Crystal  Space group  Case  Functional  Remark  Result  experiment
GeSb2Te4  R-3m  -  LDA (VWN)  -  DOS near EF (about ±0.2 eV) 0.315 states/eV per atom  -
ordered Hg0.5Zn0.5Se  P3m1, #156  -  GGA-PBEsol  doubtful  shear modulus (VRH average) 18.55 GPa; modulus of elasticity (Hill average) 50.08 GPa; elastic constant C11 76.61 GPa; elastic constant C12 44.53 GPa; elastic constant C13 38.93 GPa; elastic constant C33 106.6 GPa  -
GdAgGe  P-62m  -0.8% biaxial strain in the (0001) plane  GGA-PBEsol  -  DOS near EF (about ±0.2 eV) 0.160 states/eV per atom; spin polarisation near the Fermi level -5.96 %; maximum spin magnetic moment on a single atom 6.807 μ_B; energy difference ΔE with respect to the unstrained lattice 1.306 meV per atom; average in-plane stress (tensile positive) -1.189 GPa  -
ordered Mg0.5Cd0.25Zn0.25O  P3m1, #156  (11-20) in-plane biaxial strain of -1%  WC  -  energy difference ΔE with respect to the unstrained lattice 1.052 meV per atom; average in-plane stress (tensile positive) -1.279 GPa  -
NiPtCo  I4mm, #107  -  PET-OMat-S (machine-learned potential)  -  atomic volume 13 Å³/atom  -
Nb2ScLaO8  I-4, #82  -  MACE-MPA-0 (machine-learned potential)  without LO-TO splitting  maximum zone-center phonon frequency (no LO-TO splitting) 765 1/cm  -
MoW5N6  Imm2, #44  biaxially strained by +4.5% in the (001) plane, cell otherwise fixed  GGA-PBEsol  -  DOS near EF (about ±0.4 eV) 0.432 states/eV per atom; energy difference ΔE with respect to the unstrained lattice 95.11 meV per atom; average in-plane stress (tensile positive) 29.71 GPa  -
NiIr3Si8  Pmmm, #47  -  MACE-MPA-0 (machine-learned potential)  -  atomic volume 15 Å³/atom  -
Zn2HgSeTe2  P3m1, #156  (0001) in-plane biaxial strain of -3.6%  PET-OMat-S (machine-learned potential)  -  lowest ω_opt(Γ) (< 0 if imaginary) 21.65 1/cm  -
Sn  Pm-3m, #221  at 0.5 GPa  MS2  -  DOS near EF (about ±0.4 eV) 0.547 states/eV per atom  -
ScBAlN3  P3m1, #156  -  GGA-PBEsol  without LO-TO splitting  maximum zone-center phonon frequency (no LO-TO splitting) 813 1/cm  -
HfGeSi2N4O2  P1, #1  -  MACE-MPA-0 (machine-learned potential)  without LO-TO splitting  maximum zone-center phonon frequency (no LO-TO splitting) 905 1/cm  -
ordered Cd0.25Hg0.75Se  P-43m, #215  -  Stillinger-Weber (force field)  -  lowest ω_opt(Γ) (< 0 if imaginary) 66.13 1/cm  -
willemite-II Si3N4  -  -  AM05  -  computed minimum direct band gap 4.117 eV  Si3N4 (c (cubic), Fd-3m): band gap 4.8 eV
Co3Cu  Cmmm, #65  -  RPBE  -  atomic volume 12 Å³/atom  -
HfSe2  -  two-dimensional crystal  PBE+SOC  -  computed VBM–CBM gap 0.3 eV  -
Y4Sb2Te3  P-43m, #215  -  revPBE  -  computed minimum direct band gap 0.198 eV  -
MgCdMn2O4  Pm  -  GGA-PBEsol  -  mass per unit volume 4.785 g/cc; average nearest-neighbor distance 2.020 Å; lattice parameter along the a axis 5.474 Å; length of lattice vector b 3.381 Å; lattice parameter c 5.824 Å; lattice parameter β (conventional cell) 90.26 °  -
Ga5AlP6  C222  +2.4% biaxial strain in the (001) plane, other dimensions held  GGA-PBEsol  -  mh* (harmonic average over directions) 0.220 mₑ; energy difference ΔE with respect to the unstrained lattice 13.36 meV per atom; average in-plane stress (tensile positive) 4.196 GPa  -
TiO2  P3_221, #154  (0001) in-plane biaxial strain of +0.8%  GFN1-xTB (tight binding)  -  computed VBM–CBM gap 3.1 eV  unstrained TiO2 (phase not stated): band gap 3.0 eV (bulk)
ordered Al0.5Ga0.5Sb  P-4m2, #115  -  GGA-PBE  -  mass per unit volume 4.688 g/cc; average nearest-neighbor distance 2.695 Å; lattice parameter along the a axis 4.404 Å; lattice parameter c 6.215 Å; average of the 4 shortest interatomic distances from the Sb site 2.695 Å  -
BaMo2As2  I4/mmm  -  SevenNet-l3i5 (machine-learned potential)  -  enthalpy of formation -0.6 eV/atom  -
RhCu5Al2  R-3m  -  revTPSS  -  DOS near EF (about ±0.2 eV) 0.308 states/eV per atom  -
orthorhombic perovskite TiMgO3  Pnma, #62  -  LDA  -  atomic volume 10 Å³/atom  TiMgO3 (R-3): volume 10.25 Å³/atom (diffraction)
ordered SnS0.125Se0.625Te0.25  Pm, #6  -  LDA  -  mh* (harmonic average over directions) 0.250 mₑ  -
InTe  I4/mcm  +1% biaxial strain in the (001) plane  GGA-PBEsol  without LO-TO splitting  maximum zone-center phonon frequency (no LO-TO splitting) 183 1/cm  -
CdCo3O4  Pm-3m  -  revPBE  not the ground state  enthalpy of formation -0.6 eV/atom  -
AlGaSe3  R-3, #148  -  GGA-PBEsol  -  bulk modulus B0 76 GPa  -
TlAuCs2I6  P4/mmm, #123  at 4 GPa  GGA-PBE  -  computed VBM–CBM gap 0.0 eV  -
cotunnite-type SnCl2  Pnma, #62  biaxially strained by +4.5% in the (100) plane, cell otherwise fixed  rev-vdW-DF2  doubtful  electron effective mass 0.89 mₑ  -
ordered In0.5Ga0.5P0.5As0.5  Cm, #8  (001) in-plane biaxial strain of +1.5%  GGA-PBE  -  distance from In to its farthest first-shell neighbor 2.684 Å; ε⊥ (normal to the (001) plane) -1.131 %  -
CaCN2  R-3m, #166  -  GGA-PBEsol  without LO-TO splitting  maximum zone-center phonon frequency (no LO-TO splitting) 2074 1/cm  highest zone-centre phonon 2031 cm⁻¹ (powder, IR absorption)